| Compound | Space group | Case | Functional | Remark | Result | lab value |
|---|---|---|---|---|---|---|
| Hf2VB6 | P6/mmm | - | r²SCAN | - | density of states within about 0.2 eV of the Fermi level 0.352 states/eV per atom; shear modulus (Hill average) 228.0 GPa; Young's modulus (Hill average) 531.2 GPa; elastic constant C11 615.5 GPa; elastic constant C12 79.62 GPa; elastic constant C13 148.2 GPa | - |
| Li2RhGa | F-43m | +1.2% biaxial strain in the (001) plane | rev-vdW-DF2 | - | lowest optical phonon at the zone centre (negative if imaginary) 175.0 cm⁻¹ | - |
| monoclinic PtNi₃Ge₄ | No. 6 | +4.5% uniaxial strain along [010] | r²SCAN | - | volume 14.3 Å³/atom | - |
| monoclinic magnesium silicon nitride | No. 8 | - | SevenNet-l3i5+D3(BJ) (machine-learned potential) | - | formation energy -1.20 eV/atom | - |
| cubic Ga₄P₃N | No. 221 | on the lattice of Ga4As3N | HSE06 | doubtful | density of states within about 0.2 eV of the Fermi level 0.391 states/eV per atom | - |
| Sr3Ru2O7 | I4/mmm | -1% biaxial strain in the (110) plane | HSE06 | - | density of states within about 0.4 eV of the Fermi level 0.167 states/eV per atom; spin polarisation near the Fermi level -95.84 %; largest spin moment on one atom 1.256 μB | - |
| rhombohedral KClF₆ | No. 166 | +0.8% biaxial strain in the (11-20) plane | HSE06+BSE | - | binding energy of the lowest direct exciton 2.805 eV; energy of the lowest bright exciton 2.493 eV | - |
| spinel germanium nitride | - | -1.6% biaxial strain in the (110) plane | r²SCAN | - | onset of strong absorption (10 per μm) 4.484 eV; reflectance at 589 nm 18.79 %; refractive index at 589 nm 2.530; extinction coefficient at 589 nm 0.000; refractive index at 193 nm 3.124; extinction coefficient at 193 nm 0.874 | unstrained Ge3N4 (Fd-3m): refractive index 2.4 (Brillouin scattering combined with laser ultrasonics) |
| orthorhombic Fe₆In₂SnPb₃ | No. 44 | at 9 GPa | r²SCAN | not the ground state | density of states within about 0.4 eV of the Fermi level 0.488 states/eV per atom; spin polarisation near the Fermi level -26.35 %; largest spin moment on one atom 2.468 μB | - |
| tetragonal Ti₄NbCo₅ | No. 123 | - | rMS-RPBEl | - | magnetic moment 0.38 μB/atom | - |
| monoclinic ordered Si₂.₅Ge₀.₅P₄ | No. 9 | - | HSE06 | - | calculated smallest direct gap 1.193 eV | - |
| monoclinic In₃Al₂N₃As₂ | No. 8 | - | GGA-PBEsol | - | reflectance at 589 nm 30.25 %; refractive index at 589 nm 3.369; extinction coefficient at 589 nm 0.480; refractive index at 193 nm 1.807; extinction coefficient at 193 nm 2.120 | - |
| orthorhombic In₄GaB₂As₇ | No. 44 | - | GGA-PBEsol | - | formation energy 0.02 eV/atom | - |
| TaNb2 | Cmmm | - | GGA-PBEsol | - | volume 17.6 Å³/atom | - |
| tetragonal Fe₅Co₂Pd | No. 119 | - | GGA-PBEsol | doubtful: the cells may differ in a second way, such as a distortion that only some of them made, so their differences needn't come from the stated change | volume 11.6 Å³/atom | - |
| rhombohedral Pt₂PdNi₄ | No. 160 | no spin | HSE06 | - | volume 12.7 Å³/atom | - |
| monoclinic In₂AlP₃ | No. 12 | - | SCAN+rVV10 | - | volume 19.5 Å³/atom | - |
| tetragonal SrNbAsO₂ | No. 123 | - | MACE-MPA-0 (machine-learned potential) | - | formation energy -1.89 eV/atom | - |
| ZrMo2Se8 | P-3m1 | - | rev-vdW-DF2 | - | lowest optical phonon at the zone centre (negative if imaginary) -30.11 cm⁻¹ | - |
| BaSnHf2O6 | Pmm2 | - | GGA-PBEsol | - | volume 14.1 Å³/atom | - |
| orthorhombic ordered LaP₀.₅As₀.₅ | No. 74 | - | PET-OMat-S (machine-learned potential) | - | transverse speed of sound in a polycrystal 2.626 km/s; elastic Debye temperature 283.9 K | - |
| tetragonal Pb₃CdSe₄ | No. 123 | - | HSE12s | - | calculated band gap 0.34 eV | - |
| Mg2Ag3Cd3 | P-6m2 | - | PET-OMAD-S (machine-learned potential) | - | lowest optical phonon at the zone centre (negative if imaginary) 82.36 cm⁻¹ | - |
| monoclinic Ni₂AgS₄ | No. 10 | -0.8% biaxial strain in the (001) plane | PET-OMat-S (machine-learned potential) | - | volume 17.2 Å³/atom | - |
| VNi3Se4 | P-42m | +2% biaxial strain in the (001) plane, other dimensions held | WC | - | density of states within about 0.2 eV of the Fermi level 1.036 states/eV per atom | - |
| monoclinic InAsS | No. 12 | - | rev-vdW-DF2 | - | bulk modulus 21 GPa | - |
| trigonal Mg₂Zn₄SeTe₅ | No. 156 | on the lattice of Cd2Zn4SeTe5 | HSE06 | - | calculated band gap 1.62 eV | - |
| orthorhombic antiperovskite Ca₃SiO | No. 62 | +1% biaxial strain in the (010) plane | HSE06 | - | longest distance from O to its first shell of neighbours 2.390 Å; strain normal to the (010) plane -0.446 % | - |
| cubic HfCrRuAl | No. 216 | - | r²SCAN | - | largest spin moment on one atom 3.203 μB | - |
| monoclinic HfZrVTe₆ | No. 8 | spins alternating (010) planes | r²SCAN+D3(BJ) | doubtful | energy relative to the ferromagnetic start -16.86 meV per V atom | - |
| tetragonal ZrMoSi | No. 139 | - | GGA-PBEsol | - | density of states within about 0.2 eV of the Fermi level 0.556 states/eV per atom; shear modulus (Hill average) 47.82 GPa; Young's modulus (Hill average) 131.7 GPa; elastic constant C11 198.8 GPa; elastic constant C12 193.0 GPa; elastic constant C13 123.7 GPa | - |
| Ag13In3 | Amm2 | -1% uniaxial strain along [100] | r²SCAN | - | volume 18.1 Å³/atom | - |